DFT results

compound	space group	system	functional	result	observed
CsCo2As2	I4/mmm	-	r2SCAN meta-GGA	r2SCAN resistivity of a square wire of width 8 nm at 300 K 28.8 μΩ cm	-
β-SnSe	Cmcm	-	r2SCAN meta-GGA	electron DOS mass 0.54 mₑ; m*_e along the lightest axis 0.07 mₑ; heaviest principal electron mass 1.98 mₑ; vertical energy gap from the conduction band edge to the next band up 3.25 eV; density of states effective mass of holes m_dh 0.23 mₑ; smallest principal effective mass of holes 0.07 mₑ	SnSe (orthorhombic, Pnma): hole mass 0.15 m_e (density-of-states)
Cu2BeSiSe4	Pmn2_1	-	r2SCAN meta-GGA	atomic volume 19.7 Å^3/atom	-
CsAu2Zn	R-3m	wavelength: 633, thickness: 10	r2SCAN+rVV10, from the optical spectrum	plasma frequency of the conduction electrons 4.72 eV	-
YC	Pnma	-	r2SCAN meta-GGA	calculated density 5.30 g cm⁻³; decomposition energy (negative if stable) 147 meV atom⁻¹; cohesive energy per atom 6.18 eV/atom; density of states at the Fermi level 0.42 per eV per atom	-
ε-HfH2	I4/mmm	-	r2SCAN meta-GGA	atomic volume 8.6 Å^3/atom	volume 8.79 Å³/atom (diffraction)
MgAl2Te2S2	R-3m	-	r2SCAN+rVV10	electron band mass 0.37 mₑ	-
RbCu4Se3	P4/mmm	-	r2SCAN+rVV10	frequency of the lowest-lying optical mode 38 cm-1; frequency of the highest optical mode at q = 0 neglecting LO–TO splitting 200 cm-1; frequency of Rb vibrating in phase with its periodic images 76 cm-1	-
Ba2Mo3As3	P-6m2	-	r2SCAN+rVV10	ω_p,max 2.74 eV; maximum-to-median ratio of the three principal plasma frequencies 2.9	-
NaNbO3	R3c	-	DD-r2SCANH with spin-orbit coupling	calculated band gap 4.97 eV	NaNbO3 (Pbcm): band gap 3.78 eV (295 K, spectroscopic ellipsometry)
Ni4PtGaAs	P4/mmm	-	DFT (PBEsol)	total magnetic moment per atom 0.00 μB per atom	-
Cs3HgAsS	P63mc	-	r2SCAN+rVV10	heat of formation -0.73 eV/atom	-
Rb2CrCl6	I4/mmm	-	DFT-LDA	TD-DFT optical penetration depth δ_p at λ = 30.4 nm 79.5 nm; TD-DFT optical penetration depth δ_p at λ = 58.4 nm 8.2 nm; TDDFT reflectance at 30.4 nm 0.46 %; TDDFT reflectance at 58.4 nm 12.0 %; absorption length ratio L_abs(30.4 nm)/L_abs(58.4 nm) 9.7	-
BeP2	I4_1/amd	-	HSE06 hybrid DFT	static k value 9.8	-
Cd3Ti4S8Cl6	P-3	-	r2SCAN+D4	heat of formation -1.47 eV/atom	-
Na2HgO2	I4/mmm	-	G0W0 with spin-orbit coupling	calculated band gap 3.34 eV	-
Bi2Be2O5	C2/c	-	r2SCAN meta-GGA	heat of formation -1.94 eV/atom	-
KMgSiP2	C2/m	-	r2SCAN+rVV10	heat of formation -0.59 eV/atom	-
BaBr2Cl4	I4/mmm	-	r2SCAN meta-GGA	calculated density 2.96 g cm⁻³; decomposition energy (negative if stable) 55 meV atom⁻¹; cohesive energy per atom 2.67 eV/atom	-
Zr5CuPb3	P6_3/mcm	-	r2SCAN meta-GGA	calculated band gap 0.00 eV	-
ThH2Br2	Cmcm	-	HSE06 hybrid DFT	calculated band gap 0.61 eV	-
LaRe4Ge2	Cmmm	-	r2SCAN, quasi-harmonic to first order	mean linear thermal expansion coefficient at 300 K from r2SCAN 5.5 ppm/K; r²SCAN mean coefficient of linear thermal expansion (CLTE) between 300 and 1000 K 5.6 ppm/K; Grüneisen γ (300 K, r²SCAN) 1.23; α_V B_T (300 K, r²SCAN) 2.69 MPa/K	-
Tl2FeBrF4	P4/mmm	-	HSE06 hybrid DFT	calculated minimum direct energy gap 2.86 eV	-
LaCdSn2	P4/mmm	-	r2SCAN meta-GGA	calculated band gap 0.00 eV	-
TlAgCdSe2	P3m1	-	r2SCAN meta-GGA	clamped-ion dielectric permittivity ε(∞) 9.37	-
AgAsS2	Cc	-	HSE06 hybrid DFT	calculated band gap 1.02 eV	AgAsS2 (C2/c): band gap 1.95 eV (powder, diffuse reflectance absorption edge)
YRuSn2	Cmcm	wavelength: 633, thickness: 10	DFT (PBEsol)	CIELAB chroma C*_ab 4; solar absorptance of a flat surface 48 %; T_vis (daylight, 10 nm thick film) 21 %; bandwidth of hyperbolic dispersion 0.00 eV; absolute reflectance anisotropy between polarizations at 633 nm 7 points; mean absorption cross section per unit volume of a small sphere in water at wavelengths from 400 to 700 nm 12.4 μm² per μm³	-
MgPtAl2	Cmcm	element: Pt	PBEsol, harmonic	minimum PBEsol ω_opt at Γ (< 0 if imaginary) 89 cm-1; ω_max(Γ) (PBEsol, no NAC) 325 cm-1; PBEsol frequency of the softest cell-doubling mode (negative values denote imaginary modes) 51 cm-1; GGA-PBEsol frequency of the leading phonon instability (negative, 0 if absent) 0 cm-1; maximum lattice vibrational frequency at the PBEsol level 347 cm-1; mean vibrational frequency calculated with the PBEsol functional 206 cm-1	-
rosiaite-type CaSb2O6	-	temperature: 300, carriers: electrons, doping: 19	AMSET in r2SCAN with spin-orbit coupling	μ_e (AMSET, 300 K) 68 cm²/(V s); Seebeck coefficient calculated with AMSET at 300 K and an electron concentration of 10¹⁹ cm⁻³ -164 μV K⁻¹; peak n-type thermoelectric power factor S²σ at 300 K from AMSET 3.3 μW/(cm K²)	-
LiLuPdSn	F-43m	-	r2SCAN+rVV10	calculated minimum direct energy gap 1.00 eV	-
CsLuO2	Ima2	-	r2SCAN meta-GGA	calculated density 6.21 g cm⁻³; decomposition energy (negative if stable) 23 meV atom⁻¹; cohesive energy per atom 5.52 eV/atom	CsLuO2 (phase not stated): density 7.8 g/cm³
MS2-LiB	P6_3/mmc	-	r2SCAN meta-GGA	calculated density 1.29 g cm⁻³; cohesive energy per atom 4.08 eV/atom; density of states at the Fermi level 0.149 per eV per atom	-